CuAu-type InGaAs₂
functional: HSEsol
theoretical smallest direct gap: 0.278 eV
experiment: Ga0.5In0.5As (alloy, F-43m): band gap = 0.72 eV (polycrystal, 300 K, direct, n = 5e16 to 2.5e18 cm-3, photoconductivity)

orthorhombic vanadium ruthenium cobalt germanide V₂RuCoGe₂ (Pmn2₁, #31)
functional: GGA-PBEsol
density of states within about 0.4 eV of the Fermi level: 1.002 states/eV per atom

tetragonal HZO (P-4m2, #115), -1.2% equibiaxial strain in (001)
functional: r²SCAN
energy relative to the unstrained cell: 6.500 meV/atom
mean in-plane stress, positive in tension: -7.553 GPa

YAlGa2N4 (Pm)
functional: r2SCAN+D3(BJ)
mean electronic relative permittivity: 5.689

monoclinic tantalum niobium nitride TaNb₃N₄ (C2, #5)
functional: MACE-MPA-0 (machine-learned potential)
shear modulus (Hill average): 156.1 GPa
Young's modulus (Hill average): 408.0 GPa

hexagonal zinc telluride (P6₃mc, #186)
functional: GGA-PBE
volume: 30.6 Å³ per atom
experiment: ZnTe (F-43m): volume = 28.22 Å³/atom (diffraction)

SnSiO4 (P-6m2)
functional: PET-OMat-S (machine-learned potential)
volume: 22.8 Å³ per atom

trigonal titanium disulfide (P-3m1, #164), +2% equibiaxial strain in (0001)
functional: GFN1-xTB (tight binding)
remark: doubtful: it relaxed to a cell whose proportions differ from the given one's by over 8%; without LO-TO splitting
top optical phonon: 305 cm⁻¹

monoclinic Al₁₀P₈SbAs (Pm, #6)
functional: GFN1-xTB (tight binding)
remark: without LO-TO splitting
top optical phonon: 442 cm⁻¹

monoclinic molybdenum iron boride MoFeB₈ (C2/m, #12), [010] axis strained uniaxially by -2.25%
functional: revPBE
density of states within about 0.2 eV of the Fermi level: 0.122 states/eV per atom

rhombohedral scandium indium gallium oxide ScInGa₂O₆ (R3, #146), +2% equibiaxial strain in (0001)
functional: GGA-PBE
lattice constant a: 5.385 Å
lattice constant c: 13.79 Å
density: 5.684 g/cm³
mean distance to the nearest neighbour: 2.009 Å
shortest distance from Ga to its first shell of neighbours: 1.975 Å
longest distance from Ga to its first shell of neighbours: 2.180 Å

orthorhombic sodium lithium vanadium oxide Na₃LiV₂O₇ (C222₁, #20)
functional: r²SCAN
net moment: 0.00 μB per atom

wurtzite cadmium sulfide
functional: PBE0@PBE
theoretical band gap: 2.85 eV
experiment: band gap = 2.5 eV (298 K)

orthorhombic sodium lanthanum hafnium sulfide NaLaHf₂S₆ (Amm2, #38)
functional: GGA-PBE
lattice constant a: 9.933 Å
lattice constant b: 6.903 Å
lattice constant c: 7.211 Å
density: 4.777 g/cm³
mean distance to the nearest neighbour: 2.552 Å

tetragonal barium ruthenium niobium oxide Ba₂RuNbO₆ (P4/mmm, #123), external pressure of 1.5 GPa
functional: GGA-PBE
net moment: 0.01 μB per atom

YMg2 (P63/mmc)
functional: GGA-PBE
energy of formation: -0.09 eV per atom
experiment: formation enthalpy = -36.01 kJ/mol (calorimetry)

trigonal Bi₅SbSe₂Te₇ (P3m1, #156), -0.5% equibiaxial strain in (0001)
functional: rVV10
energy relative to the unstrained cell: 0.342 meV/atom
mean in-plane stress, positive in tension: -0.330 GPa

trigonal GeSi₇ (P3m1, #156)
functional: MS2
theoretical smallest direct gap: 1.484 eV

wurtzite aluminum phosphide (P6₃mc, #186), -1% equibiaxial strain in (0001)
functional: revPBE+D3(BJ)
volume: 19.6 Å³ per atom

tetragonal lead strontium niobium oxide PbSrNb₂O₆ (P4/mmm, #123)
functional: PBE+rVV10L
remark: doubtful: it includes the strain energy of another functional's geometry
energy of formation: -2.51 eV per atom

Ba3SnTi2O9 (P4/mmm)
functional: PBE0
theoretical band gap: 3.87 eV

tetragonal lanthanum gallium aluminum oxide La₂GaAlO₆ (P4/mmm, #123)
functional: MACE-MPA-0 (machine-learned potential)
volume: 11.5 Å³ per atom

orthorhombic titanium tantalum niobium nitride TiTaNbN₃ (Pmm2, #25)
functional: GGA-PBEsol
longest distance from Ta to its first shell of neighbours: 2.196 Å

orthorhombic iron aluminum oxide FeAl₄O₇ (Cmcm, #63)
functional: PBE+U
largest spin moment on one atom: 3.760 μB

monoclinic yttrium scandium aluminum nitride YSc₂AlN₄ (Cm, #8), +1.5% equibiaxial strain in (100)
functional: r²SCAN
lattice constant a: 10.46 Å
lattice constant b: 3.211 Å
lattice constant c: 5.736 Å
density: 4.564 g/cm³
mean distance to the nearest neighbour: 2.148 Å
shortest distance from Al to its first shell of neighbours: 2.010 Å

cubic Hf₄C₃N (Pm-3m, #221)
functional: r²SCAN
Poisson's ratio (Hill average): 0.187
longitudinal speed of sound in a polycrystal: 6.467 km/s
transverse speed of sound in a polycrystal: 4.013 km/s
elastic Debye temperature: 572.3 K

trigonal gold indium bromide AuInBr₄ (P3m1, #156)
functional: DFT-LDA
density of states within about 0.2 eV of the Fermi level: 0.922 states/eV per atom

orthorhombic zirconium nickel silicide ZrNiSi₂ (Pmc2₁, #26), +0.5% equibiaxial strain in (100)
functional: r²SCAN
volume: 15.1 Å³ per atom

Pt₄SeS₇, two-dimensional crystal
functional: GFN1-xTB (tight binding)
remark: doubtful
hole mass (harmonic mean over directions): 1.781 m_e

cubic intermetallic La₃Al (Pm-3m, #221)
functional: PET-OMat-S (machine-learned potential)
volume: 30.8 Å³ per atom

orthorhombic barium copper chromium fluoride Ba₂CuCrF₈ (Fmmm, #69), +0.75% equibiaxial strain in (100)
functional: GGA-PBE
largest spin moment on one atom: 3.451 μB
energy relative to the unstrained cell: 0.336 meV/atom
mean in-plane stress, positive in tension: 0.671 GPa

monoclinic intermetallic AuCu₃Sn₄ (P2/m, #10)
functional: MACE-MPA-0 (machine-learned potential)
bulk modulus: 71 GPa